| formula | symmetry | system | experiment | functional | remark | top zone-centre optical mode [cm⁻¹] |
|---|---|---|---|---|---|---|
| orthorhombic GaAl2AsSb2 | Imm2 | under an applied pressure of 6 GPa | - | r²SCAN | without LO-TO splitting | 392 |
| Tl2BiSbS4 | C2/m | - | - | GGA-PBEsol | without LO-TO splitting | 239 |
| 4H-Ag | P63/mmc | - | - | LDA | without LO-TO splitting | 187 |
| trigonal Pb3SiGe4 | P3m1 | - | - | PET-OMat-S (machine-learned potential) | without LO-TO splitting | 277 |
| rock-salt silver chloride | Fm-3m | - | highest zone-centre phonon 119 cm⁻¹ (25 K, far-infrared reflection) | LDA | without LO-TO splitting | 131 |
| hexagonal Cd2BiCl (cadmium bismuth chloride) | P-6m2 | - | - | GGA-PBE | without LO-TO splitting | 130 |
| cubic intermetallic ZnTiIr2 | Fm-3m | -2.4% biaxial strain parallel to (111) | - | PET-OMAD-S (machine-learned potential) | without LO-TO splitting | 274 |
| MoSe2 (molybdenum diselenide) | - | freestanding sheet | - | GGA-PBE | without LO-TO splitting | 337 |
| tetragonal YBi2O4Cl | P4/mmm | +2.25% strain applied along the [001] axis | - | GGA-PBE | without LO-TO splitting | 519 |
| tetragonal WRuN (tungsten ruthenium nitride) | I-4m2 | - | - | MACE-MPA-0 (machine-learned potential) | without LO-TO splitting | 472 |
| LiSbS3 | R3c | - | - | PET-OMAD-S (machine-learned potential) | without LO-TO splitting | 337 |
| tetragonal ordered Sc0.5In0.5N | P4/mmm | +1.5% strain applied along the [001] axis | - | MS2 | without LO-TO splitting | 495 |
| Ag5Cl4Br | I4/mmm | - | - | PET-OMat-S (machine-learned potential) | without LO-TO splitting | 175 |
| tetragonal MoGeSi | P4mm | - | - | MACE-MPA-0 (machine-learned potential) | without LO-TO splitting | 385 |
| tetragonal CaReSbBi | I4/mmm | - | - | MACE-MPA-0 (machine-learned potential) | without LO-TO splitting | 151 |
| antifluorite lithium selenide | - | - | - | GGA-PBE | without LO-TO splitting | 338 |
| HfSSe | - | sheet | - | PET-MAD-S 1.6 (machine-learned potential) | without LO-TO splitting | 304 |
| AlBN2 | Pmmn | at 2 GPa | - | rev-vdW-DF2 | without LO-TO splitting | 1225 |
| BaCaMg4As4 | P2/m | -2.4% biaxial strain in the (001) plane | - | GGA-PBEsol | without LO-TO splitting | 312 |
| tetragonal NaTaO3 | P4/mbm | - | - | MACE-MPA-0+D3(BJ) (machine-learned potential) | without LO-TO splitting | 914 |
| rock-salt rubidium fluoride | Fm-3m | - | highest zone-centre phonon 156 cm⁻¹ (far-infrared reflection) | GGA-PBEsol | without LO-TO splitting | 147 |
| hexagonal InGaSSe | P-6m2 | under an applied pressure of 4 GPa | - | PBE+D3(BJ) | without LO-TO splitting | 350 |
| monoclinic IrPdNi2Ge4 (iridium palladium nickel germanide) | Pm | - | - | SevenNet-0 (machine-learned potential) | without LO-TO splitting | 249 |
| PdTe2 (palladium ditelluride) | - | freestanding sheet, in-plane ε_xx = ε_yy = +2% | - | optB88-vdW | without LO-TO splitting | 202 |
| rhombohedral GaBAs2 | R3m | - | - | PBEsol+D3 | without LO-TO splitting | 643 |
| orthorhombic ordered TlCl0.5I0.5 | Amm2 | -3% strain applied along the [100] axis | - | GGA-PBEsol | without LO-TO splitting | 114 |
| tetragonal ordered AlP0.4As0.6 | I-4m2 | uniaxial [100] strain of +2%, laterally clamped | - | GGA-PBEsol | without LO-TO splitting | 434 |
| CaGeP2 | P3m1 | - | - | PET-OMat-S (machine-learned potential) | without LO-TO splitting | 406 |
| orthorhombic Sn2GePb | Pmm2 | - | - | PET-MAD-S 1.6 (machine-learned potential) | without LO-TO splitting | 207 |
| Ba2PCl | R-3m | +4.5% uniaxial strain along [1-100] | - | GGA-PBE | without LO-TO splitting | 215 |
| Co2MoVAs4 | P-6m2 | - | - | PET-OMat-S (machine-learned potential) | without LO-TO splitting | 296 |
| orthorhombic ordered LuIn1.5Ga1.5 | Pmm2 | - | - | PET-OMAD-S (machine-learned potential) | without LO-TO splitting | 158 |